Simulation summary

Crystal; Symmetry; System; Method; Remark; Result; measured
zircon-type holmium orthovanadate; -; -; vdW-DF3-opt2; -; volume 13.2 A^3/atom; volume 13.30 Å³/atom (diffraction)
rock-salt NaBr; Fm-3m; on the r2SCAN+rVV10 structure; G0W0@PBE; -; theoretical smallest direct band-gap energy E_g,dir 6.91 eV; band gap 7.5 eV (NaCl structure, approximate value)
cobalt triphosphide skutterudite; -; -; HSE06+D3; -; theoretical band gap 0.00 eV; optical gap 0.45 eV (at an unstated temperature)
empressite (AgTe); -; single point on the r2SCAN geometry; DD-RSH-CAM; -; theoretical smallest direct band-gap energy E_g,dir 0.81 eV; band gap 0.73 eV (orthorhombic)
rock-salt ZrN; Fm-3m; -; r2SCAN; -; volume 12.1 A^3/atom; volume 11.99 Å³/atom (diffraction)
In2Ag2GeSe6; Cc, No. 9; -; LDA; -; "cell parameter a 12.467 angstrom; b-axis lattice constant 7.395 angstrom; unit-cell parameter c 12.452 angstrom; unit-cell angle β 110.23 degrees"; a = 12.692, b = 7.492, c = 12.644 Å (on the paper's own axes)
B4C (boron carbide); Cm, No. 8; -; r2SCAN; of the electrons alone, at long wavelengths; "optical refractive index 2.60; Δn 0.0398"; B4C (R-3m): refractive index 3.19 (at 18500 nm)
monoclinic gallium(III) sulfide; Cc, No. 9; -; r2SCANh; the highest polar mode's; TO phonon frequency at Γ 413 1/cm; Ga2S3 (γ, F-43m): zone-centre TO phonon 9.45 THz (298 K, infrared reflectivity)
chalcopyrite cadmium germanium arsenide; I-42d, No. 122; -; PBEsol; -; bulk modulus B_0 61 GPa; bulk modulus 70 GPa
hexagonal perovskite Nb4Ba5O15; -; single point on the r2SCAN geometry; HSE06; -; theoretical smallest direct band-gap energy E_g,dir 4.18 eV; smallest direct gap 3.9 eV (powder, diffuse reflectance)
RbH2PO4; I-42d; -; BEEF-vdW; -; "cell parameter a 7.686 angstrom; unit-cell parameter c 7.479 angstrom"; a = 7.58, c = 7.28 Å (H2_2 (KH2PO4 type))
rock-salt CaO; Fm-3m; -; rev-vdW-DF2; -; cell parameter a 4.792 angstrom; a = 4.81 Å (face-centred cubic)
L12 Pd3Fe; -; -; r2SCAN+D3; -; cell parameter a 3.840 angstrom; a = 3.84 Å (L1_2 (AuCu3 type))
hexagonal GaInO3; -; single point on the r2SCAN geometry; evGW0; -; theoretical smallest direct band-gap energy E_g,dir 4.12 eV; GaInO3 (β-Ga2O3 type, C2/m): band gap 3.3 eV (approximate)
K2B4O7 (potassium tetraborate); P-1, No. 2; -; PBEsol; -; volume 12.0 A^3/atom; volume 11.92 Å³/atom (diffraction)
Ta2Mn3O8; I41/a, No. 88; -; vdW-DF3-opt2; -; "cell parameter a 11.224 angstrom; unit-cell parameter c 9.792 angstrom"; a = 11.273 Å (tetragonal anion-deficient fluorite-related, 300 K, powder neutron diffraction)
monoclinic thallium gallium diselenide; -; -; B3LYP; it relaxed far from the starting structure; theoretical smallest direct band-gap energy E_g,dir 2.56 eV; -
zinc-blende GaAs; F-43m; -; r2SCAN+rVV10; -; TO phonon frequency at Γ 269 1/cm; zone-centre TO phonon 33.2 meV (zincblende)
orthorhombic cesium lead bromide; -; -; vdW-DF2; it relaxed far from the starting structure; "isotropic modulus of rigidity 5.93 GPa; isotropic modulus of elasticity E 15.9 GPa; isotropic Poisson ratio ν 0.343; elastic tensor component C11 27.5 GPa; elastic tensor component C12 12.4 GPa; elastic tensor component C13 15.8 GPa"; Young's modulus 15.8 GPa
Sr(NO3)2; Pa-3; -; r2SCAN0; -; theoretical band gap 7.19 eV; -
CeRu2Si2; I4/mmm; -; BEEF-vdW; -; "elastic tensor component C33 212 GPa; elastic tensor component C44 72.0 GPa; elastic tensor component C66 114 GPa"; C33 121.5 GPa (tetragonal ThCr2Si2-type, 300 K, elastic constants reported in earlier work)
InBr3 (indium(III) bromide); C2/m, No. 12; -; HSEsol; -; ΔE_f -0.97 eV/atom; formation enthalpy -411.1 kJ/mol (298 K)
fluorite uranium dioxide; -; -; revPBE+D3; -; "elastic tensor component C33 377 GPa; elastic tensor component C44 70.6 GPa; elastic tensor component C66 70.6 GPa"; C44 62 GPa (fluorite, single crystal, 298 K)
CuAlTe2 (copper aluminum ditelluride); I-42d, No. 122; geometry: r2SCAN-rVV10; HSE06; -; theoretical smallest direct band-gap energy E_g,dir 2.27 eV; band gap 2.06 eV (approximate)